DFT results

Crystal; Space group; System; Theory; Remark; Result; measured
Rb2KAsCl5F; No. 107; -; DFT-r2SCAN; -; V/N 29.3 Å^3/atom; -
Co4SiGe; P21/m; (010) surface, 5.6 Å film; DFT-PBEsol; -; surface formation energy 2.41 J m-2; -
TaSe2; P63/mmc; As substituting for Se, 1 in 16; PBE+D3(BJ); -; "length of lattice vector a 3.424 Å; c 12.58 Å; average distance from the dopant site to its 3 nearest neighbors 2.577 Å; relative variation of the volume per atom -0.535 %"; -
CdMgTe2; P3m1; In substituting for Cd, 25% In; DFT-PBEsol; -; "calculated largest energy gap near the Fermi level 0.655 eV; calculated HOMO-LUMO gap 0.000 eV"; -
TiVO4; P-421m; (100) surface, 6.8 Å film; PW91; doubtful; "mean density of states in a window of roughly ±0.2 eV centred on EF 0.271 states/eV per atom; spin polarization near EF 89.13 %"; -
C14 YOs2; No. 194; -; DFT-r2SCAN; -; formation enthalpy -0.37 eV/atom; formation enthalpy = -74.4 kJ/mol (powder, direct synthesis calorimetry at 1473 K)
Pb2SSe; No. 123; (110) slab, 9.0 Å thick; MS2; -; calculated energy band gap 0.86 eV; bulk PbS0.5Se0.5 (alloy, Fm-3m): band gap = 0.33 eV (300 K)
V6BiSb3; R3m; -; DFT-PBEsol; -; V/N 17.5 Å^3/atom; -
InAl2P3; No. 156; (11-20) slab, 6.0 Å thick; MACE-MPA-0 (machine-learned potential); -; surface formation energy 0.70 J m-2; -
Cu; Fm-3m; neutral C interstitial, 27-atom cell; DFT-PBEsol; -; mean density of states in a window of roughly ±0.4 eV centred on EF 0.319 states/eV per atom; -
Y2Sc4AlGaN8; No. 65; -; DFT-PBEsol; doubtful: the cell and its end members may not have kept one structure; excess enthalpy over a mechanical mixture of I4/mmm YSc2AlN4 and I4/mmm YSc2GaN4 -3.027 meV per atom; -
ZrO2; P42/nmc; Y substituting for Zr, 1 in 8; DFT-PBE; -; "calculated largest energy gap near the Fermi level 4.107 eV; calculated HOMO-LUMO gap 0.000 eV"; undoped ZrO2 (tetragonal, P42/nmc): band gap = 5.8 eV
zinc-blende AlP; No. 216; (110) slab, 15.5 Å thick; revPBE+D3(BJ); -; VBM depth below vacuum 5.76 eV; -
AgSe; No. 216; substitutional lithium on the silver site, 1 in every 16 substituted; RPBE; doubtful: it includes the strain energy of another functional's geometry; substitution energy -1.50 eV; -
Ta2TeSe2S; No. 156; -; PET-OMat-S (machine-learned potential); doubtful: it includes the strain energy of another functional's geometry; excess enthalpy over a mechanical mixture of P3m1 Ta2Se3S and P3m1 Ta2Te3S 6.795 meV per atom; -
Ga2AsI; No. 8; 2D sheet, 1L; DFT (LDA); -; calculated min. direct gap 0.692 eV; -
AgPb; -; (110) film, about 13 Å thick, with Au for the outermost Ag; DFT-PBE; -; mean density of states in a window of roughly ±0.2 eV centred on EF 0.454 states/eV per atom; -
vacancy-ordered double perovskite Rb2SnBr6; Fm-3m; (111) surface, 6.1 Å film; PET-OMat-S (machine-learned potential); -; surface formation energy 0.03 J m-2; -
GeSi2N4; P21/m; (010) surface, 6.0 Å film; DFT-PBE; -; CBM depth below vacuum 4.69 eV; -
GeS; No. 160; -; rev-vdW-DF2; -; "G_VRH 28.56 GPa; Hill-averaged Young's modulus 70.37 GPa; C11 106.3 GPa; C12 30.40 GPa; C13 28.48 GPa; C33 43.89 GPa"; -
Ga2AlAsSb2; No. 156; (11-20) slab, 8.5 Å thick; DFT-r2SCAN; -; CBM depth below vacuum 3.96 eV; -
GaAlAsSb; No. 160; neutral aluminum vacancy, 28-atom supercell, +0.8% in-plane biaxial strain, (0001)-oriented in the ordered crystal's frame, pure-element reservoirs; MACE-MPA-0+D3(BJ) (machine-learned potential); -; defect formation enthalpy ΔHf 2.04 eV; -
Co; -; (111) film, about 10 Å thick, with Ru for the outermost Co; DFT-PBEsol; -; "mean density of states in a window of roughly ±0.2 eV centred on EF 1.398 states/eV per atom; spin polarization near EF -25.31 %; largest on-site spin moment 1.601 Bohr magnetons"; -
fluorite CdF2; No. 225; (110) slab, 7.7 Å thick; DFT-PBEsol; doubtful: it includes the strain energy of another functional's geometry; surface formation energy 0.58 J m-2; -